barium orthogermanate (space group #139), uniaxial strain ε = -1% along [001] / rigid-ion Morse (force field) / volume: 14.6 Å³ per atom
Cd4HgS4Te (space group Imm2), +1% biaxial strain in the (001) plane / LDA / volume: 26.2 Å³ per atom
Pb3S2BrCl (space group Cm) / PET-OMAD-S (machine-learned potential) / volume: 31.3 Å³ per atom
ordered Ga0.75Al0.25N (space group #215) / MACE-MPA-0 (machine-learned potential) / volume: 11.4 Å³ per atom
ordered PbSe0.5Te0.5 (space group #129), ε_biax = +0.8% in the (001) plane / HISS / volume: 32.2 Å³ per atom
rock-salt InN (space group Fm-3m), +3% uniaxial strain along [110] / r2SCAN+SOC / volume: 12.8 Å³ per atom; vs expt.: unstrained InN (P63mc): volume 15.39 Å³/atom (diffraction)
AuGaHg2Te4 (space group #121) / PBEsol / volume: 31.9 Å³ per atom
Br2GaI (space group #2), pressurized to 8 GPa / LDA / volume: 24.3 Å³ per atom
Ba3S4Sn (space group #25), pressurized to 6 GPa / HSE06 / volume: 26.8 Å³ per atom
SbGaO3 (space group Pcca) / HSEsol+SOC / volume: 13.0 Å³ per atom
FeIr7 (space group #225), pressurized to 10 GPa / HISS (remark: not the ground state) / volume: 13.4 Å³ per atom
Ge2Te3 (space group #166) / LDA / volume: 26.5 Å³ per atom